formula; symmetry; case; functional; remark; atomic volume [Å^3/atom]; experimental value
Mg1 O8 Zn7; Cm; uniaxial strain ε = +1% along [100]; rigid-ion Morse (force field); -; 12; -
rock-salt VH; -; -; r²SCAN; -; 8; -
L10 FePt; P4/mmm; +1.5% biaxial strain in the (001) plane; MEAM (force field); -; 13; unstrained FePt (P4/mmm): volume 13.80 Å³/atom (diffraction)
Li2H2OS; Pm; -; GGA-PBE; -; 11; -
C5 Sn3; P-43m; -; GGA-PBEsol; -; 13; -
Co3 Ni1 Ru1 Si10; Cm; uniaxial strain ε = +2% along [010]; PET-OMat-S (machine-learned potential); -; 13; -
Ca1 O6 Sn1 Zr2; P4/mmm; -; MACE-MPA-0 (machine-learned potential); -; 15; -
Y2 Zn17; R-3m; uniaxial strain ε = +1.2% along [0001]; GGA-PBEsol; -; 15; unstrained Y2 Zn17 (R-3m): volume 16.07 Å³/atom (diffraction)
C2 Si1 Ta1; R3m; -; PET-OMat-S (machine-learned potential); -; 12; -
L1₀-ordered AuAg; -; uniaxial strain ε = +3% along [100]; GGA-PBE; -; 18; -
Cl4 Cu1 In1; P2/m; under 2 GPa; LDA; -; 20; -
C1 Si1; Cm; -; MACE-MPA-0 (machine-learned potential); -; 11; C1 Si1 (R3m): volume 10.33 Å³/atom (diffraction)
Cd3Se2Te; Imm2; -; Stillinger-Weber (force field); -; 30; -
Ge1 O8 Si2 Sn1; P3; under 6 GPa; rigid-ion Morse (force field); -; 17; -
Cu3 Ni1 Ru1; I4mm; -; GGA-PBEsol; -; 12; -
Ge1 Hf1 Si1 Zr1; Pmm2; -; PET-OMat-S (machine-learned potential); -; 19; -
Cd4 S1 Se2 Te1; Pm; -1% equibiaxial strain in (001); PET-MAD-S 1.6 (machine-learned potential); -; 29; -
Ge4 Si3 Sn1; P3m1; +3.6% equibiaxial strain in (0001); GFN1-xTB (tight binding); -; 26; -
Al3 Ni3 Y1 Zr2; Amm2; -; PET-OMat-S (machine-learned potential); -; 17; -
B4 Eu1 Fe4; P42/n; -; PBE+U; -; 11; -
VCr2AlO6; R3; -; SevenNet-0+D3(BJ) (machine-learned potential); not the ground state; 10; -
Pb1 S1 Se1 Zn1; Pmm2; -; PET-MAD-S 1.6 (machine-learned potential); -; 28; -
B2 MgLa; Pm-3m; -; r²SCAN; -; 31; volume 31.05 Å³/atom (diffraction)
rock-salt AgCl; Fm-3m; -2% biaxial strain in the (111) plane; GFN1-xTB (tight binding); -; 22; unstrained AgCl (Fm-3m): volume 21.33 Å³/atom (diffraction)
As2 Sb2 Se1 Te5; Cm; -; LDA; -; 28; -
Cd1 Pt2 Zn1; P4/mmm; -; LDA; -; 15; volume 15.22 Å³/atom (diffraction)
O5 Ta2; Cmmm; uniaxial strain ε = -1.5% along [010]; GGA-PBEsol; -; 14; unstrained O5 Ta2 (Pmmm): volume 12.73 Å³/atom (diffraction)
HgIn2Te4; C2; -; PET-OMat-S (machine-learned potential); -; 37; HgIn2Te4 (I-4): volume 33.81 Å³/atom (diffraction)
Ge2Si; C2/m; +0.5% biaxial strain in the (010) plane; PET-OMAD-S (machine-learned potential); -; 22; -
As1 Hg1 Ni1; P4/nmm; under 1.5 GPa; GGA-PBE; -; 18; -
Ge3 N8 Si3; P-6; +1.5% equibiaxial strain in (0001); GGA-PBEsol; -; 12; -
Sn5Si7; Cm; -; GGA-PBEsol; -; 25; -